We ran LAK on TiAuAl (F$\bar{4}$3m) (on the lattice of HfAuAl) and found that its calculated band gap is 0.79 eV. When B2 RhZr is calculated with AM05, the calculated band gap is 0.00 eV. When RhZr (phase not stated) is measured, the band gap is 0 eV (a metal, no gap). When NaBiHf$_{2}$O$_{6}$ (Imm2) is calculated with sX-LDA, the calculated band gap is 3.98 eV. When La6N2Se3S (C2) is calculated with HSE06, the calculated band gap is 0.00 eV. When Eu$_{2}$SeTe (Pmmn) is calculated with PBEsol, the calculated band gap is 0.00 eV. When TiV$_{5}$C$_{3}$ (R3) is calculated with HSE06, the calculated band gap is 0.00 eV. When RbInAsH (P3m1) is calculated with WC, the calculated band gap is 0.72 eV. We ran HSE06 on Hg$_{2}$ZnSeTe$_{2}$ (Imm2) (at 6 GPa) and found that its calculated band gap is 0.65 eV. We ran HSE06 on MgSn (P$\bar{6}$m2) (on the lattice of InSn) and found that its calculated band gap is 0.00 eV. We ran r2SCAN+SOC on Rb$_{4}$LiI$_{5}$ (R$\bar{3}$m) and found that its calculated band gap is 4.01 eV. We ran HSE06 on Ag$_{2}$GeMoN$_{4}$ (I$\bar{4}$) and found that its calculated band gap is 1.71 eV. When trigonal Se (P3121) (+1.12% shear strain between [0001] and [1-100]) is calculated with GW (G0W0@HSE06), the calculated band gap is 1.87 eV. Experimentally, unstrained Se (gray, helical chains, P3121) has a band gap of 1.84 eV. We ran GW (G0W0@PBEsol) on Mg$_{2}$GeO$_{4}$ (Imma) (on the lattice of Mg2SiO4) and found that its calculated band gap is 6.20 eV. Experimentally, Mg2GeO4 (spinel, Fd-3m) has an optical gap of 5.1 eV (film, spectroscopic ellipsometry). We ran LDA on Ba$_{2}$YAg$_{5}$S$_{6}$ (C2/m) (+1% biaxial strain in the (010) plane) and found that its calculated band gap is 1.01 eV. When BaZnGe (P6$_{3}$/mmc) (on the lattice of CaZnGe) is calculated with r²SCAN, the calculated band gap is 0.00 eV. We ran HSE06 on Cs$_{2}$NaMoF$_{6}$ (Fm$\bar{3}$m) and found that its calculated band gap is 4.49 eV. When HfCdGa2 (P4/mmm) is calculated with MS-PBEl, the calculated band gap is 0.00 eV. We ran HSE06 on Ta2Nb2CN (P3m1) (-2% biaxial strain in the (11-20) plane) and found that its calculated band gap is 0.00 eV. When NaLuS$_{2}$ (R$\bar{3}$m) is calculated with HSE06, the calculated band gap is 3.27 eV. We ran OFR2 on Sc$_{2}$AsSe (Pmmn) and found that its calculated band gap is 0.00 eV. When AcAgOSe (P4/nmm) (+1.5% biaxial strain in the (110) plane) is calculated with LDA, the calculated band gap is 0.93 eV. When Ba2AuP (R-3m) is calculated with QSGW, the calculated band gap is 1.65 eV. When KMg$_{2}$Cd$_{2}$Bi$_{3}$ (R$\bar{3}$m) is calculated with r2SCAN+D4+SOC, the calculated band gap is 0.00 eV. We ran HSE06 on Ba$_{3}$Lu$_{2}$O$_{7}$ (I4/mmm) (+1% biaxial strain in the (110) plane) and found that its calculated band gap is 0.00 eV. When ZnB2SiO6 (R-3) is calculated with optB86b-vdW, the calculated band gap is 5.17 eV. When YMoO3 (Pnma) (-1.2% uniaxial strain along [001]) is calculated with HSE06 (remark: not the ground state), the calculated band gap is 1.71 eV. We ran MS2 on CuTiP2 (P4/nmm) (on the lattice of CuZrP2) and found that its calculated band gap is 0.00 eV. We ran AM05 on ScHfIr2 (Fm-3m) and found that its calculated band gap is 0.00 eV. When VPtGe (P2$_{1}$/m) (+4.5% biaxial strain in the (100) plane, other dimensions held) is calculated with HSE06, the calculated band gap is 0.00 eV. We ran HSE06 on Zn<sub>4</sub>Au<sub>4</sub>Y<sub>2</sub>CaSr (#12) (ε<sub>biax</sub> = -1.2% in the (001) plane) and found that its calculated band gap is 0.00 eV. We ran r²SCAN on Al$_{2}$S$_{2}$Se (Imm2) and found that its calculated band gap is 1.65 eV. When Cd$_{3}$Mg$_{2}$Te$_{5}$ (Imm2) is calculated with HSE06, the calculated band gap is 2.06 eV. Experimentally, Cd0.6Mg0.4Te (alloy, F-43m) has a band gap of 2.35 eV (film, 5 K).